Calculations on Al3AsSb2 (010) (Imm2, #44) (12.7 Å thick) with rSCAN (remark: doubtful: it includes the strain energy of another functional's geometry) yield a surface energy σ of 0.64 J m⁻².
With DFT (PBE), we obtain for the (100) surface of WMo2Ni2 (C2/m) (15.9 Å film) an electron work function of 4.25 eV.
Calculations on SbNbSe4 (P2/m) with PBE+D3(BJ) yield a heat of formation of -0.49 eV atom⁻¹.
With PET-OMat-S+D3(BJ) (machine-learned potential), we obtain for ordered Mg0.75Zn0.25S0.5Se0.5 (Fmm2, #42) a heat of formation of -1.20 eV atom⁻¹.
With HSE06@PBE, we obtain for wurtzite CdTe (10-10) (12.1 Å thick) a calculated band gap of 1.82 eV. As measured, CdTe (P63mc) has a band gap of 1.47 eV (film, UV-Vis absorption).
Calculations on MgCd2Te2S (Imm2) with PBE+D3(BJ) (remark: doubtful) yield a hole effective mass mh* harmonically averaged over directions of 0.561 m_0.
With rev-vdW-DF2, we obtain for V substituting for W in WTaSeTe3 (P3m1) (1 in 4) (remark: doubtful) a density of states within about 0.4 eV of the Fermi energy of 0.567 states/eV per atom.
Calculations on CdHgSTe (R3m) with DFT (PBE) (remark: doubtful: it includes the strain energy of another functional's geometry) yield a heat of formation of -0.26 eV atom⁻¹.